When Bi$_{3}$SbSe$_{3}$Te$_{3}$ in P1 is calculated with r²SCAN+D3(BJ), the lattice constant a is 4.244 Å, the lattice constant b is 7.355 Å and the lattice constant c is 10.41 Å.
When the Fe$_{2}$CoNiB$_{2}$(110) surface in Fmm2 (7.1 Å film) is calculated with GGA-PBEsol, the work function is 4.63 eV.
We ran GGA-PBEsol on hcp elemental cadmium and found that its volume is 21.0 Å³/atom. As measured, it has a volume of 21.59 Å³/atom (diffraction).
When antimony at the bismuth position in Laves phase CsBi$_{2}$ (1 in 16) is calculated with r2SCAN meta-GGA, the lattice constant a is 9.738 Å, the mean distance from the doped site to its 6 nearest neighbours is 3.423 Å and the change in volume per atom is -0.619 %.
When a neutral As-on-Sb antisite (site 1 of 2) in In5As3Sb2 in Cm (30-atom cell, from the pure elements) is calculated with MACE-MPA-0+D3(BJ) (machine-learned potential), the defect formation energy is -0.36 eV.
We ran DFT-LDA on elemental manganese in Fm$\bar{3}$m and found that its bulk modulus is 347 GPa. As measured, Mn (α, I-43m) has a bulk modulus of 120 GPa.
When AlIn$_{3}$AsSb$_{3}$ in R3m is calculated with HSE03 (remark: doubtful: it includes the strain energy of another functional's geometry), the energy of mixing from In4AsSb3 and Al4AsSb3 in the P-43m structure is 4.842 meV/atom.
We ran r2SCAN meta-GGA on a two-dimensional structure of ScGe$_{2}$SbS$_{5}$ in P3m1 (2 layers) (remark: doubtful) and found that its work function is 6.57 eV.
When a freestanding sheet of Ga₄TeSeS₂ in Cm, #8 (N = 2 layers) is calculated with MS2 (remark: doubtful), the mean electron mass is 0.29 m_e.
We ran rVV10 on SnW3S4Se4 in P-6m2 and found that its density of states within about 0.4 eV of the Fermi level is 0.248 states/eV per atom and its highest zone-centre vibration of the computed cell is 403.4 cm⁻¹.
When germanium at the aluminum position in In$_{3}$BiAlSb$_{3}$ in R3m (1 in 4) is calculated with DFT-LDA (remark: doubtful), the net spin moment of the cell is 0.002 μB and the largest spin moment on one atom is 0.000 μB.
When a two-dimensional structure of Zn$_{2}$PBr in R3m (2 layers) is calculated with rVV10, the electron affinity is 4.27 eV.
We ran HSE06@PBE on the LaSiGeTaO$_{8}$(100) surface in I$\bar{4}$m2 (10.4 Å film) and found that its ionization energy is 8.03 eV.
When the (100) surface of TaWMo in Fmm2 (7.9 Å film) is calculated with DFT-LDA, the work function is 4.37 eV.
We ran GGA-PBEsol on neutral hydrogen at an interstitial site in K$_{4}$PtGeF$_{12}$ in P$\bar{3}$m1 (36-atom cell) and found that its largest shift of a host atom is 0.727 Å.
When PdTeSe in P3m1 is calculated with r2SCAN meta-GGA, the density of states within about 0.4 eV of the Fermi level is 0.403 states/eV per atom.
When spinel magnesium indate in Fd$\bar{3}$m is calculated with r2SCAN meta-GGA, the bulk modulus is 148 GPa.
We ran DFT-LDA on the (010) surface of TiTaNbMo3 in Cmm2 (4.5 Å film) and found that its work function is 4.78 eV.
We ran vdW-DF-cx on the zinc blende cobalt mononitride(110) surface (9.0 Å film) (remark: doubtful: it includes the strain energy of another functional's geometry) and found that its surface energy is 1.64 J/m2.
When the palladium monosilicide(001) surface in P2$_{1}$3 (7.2 Å film) is calculated with r2SCAN meta-GGA (remark: doubtful: it includes the strain energy of another functional's geometry), the surface energy is 0.54 J/m2.
When ordered Sc$_{0.75}$Al$_{0.25}$N in Pm$\bar{3}$m is calculated with HSE03 (remark: doubtful: it includes the strain energy of another functional's geometry), the energy of mixing from ScN and AlN in the Fm-3m structure is 138.3 meV/atom.
When a neutral vacant copper site in Ba$_{2}$CuO$_{2}$Cl in R$\bar{3}$m (24-atom cell, from the pure elements) is calculated with GGA-PBE (remark: doubtful: it includes the strain energy of another functional's geometry), the defect formation energy is 2.04 eV.
When the zinc monoxide(10$\bar{1}$0) surface (8.5 Å film) is calculated with PW91, the surface energy is 1.06 J/m2.
We ran GFN1-xTB (tight binding) on ordered Si$_{0.125}$Ge$_{0.875}$ in P$\bar{4}$3m and found that its shear modulus (Hill average) is 35.03 GPa, its Young's modulus (Hill average) is 90.30 GPa, its energy of mixing from Si and Ge in the Fd-3m structure is -19.05 meV/atom, its Poisson's ratio (Hill average) is 0.289, its Vickers hardness (empirical estimate) is 5.290 GPa and its longitudinal speed of sound in a polycrystal is 5.045 km/s.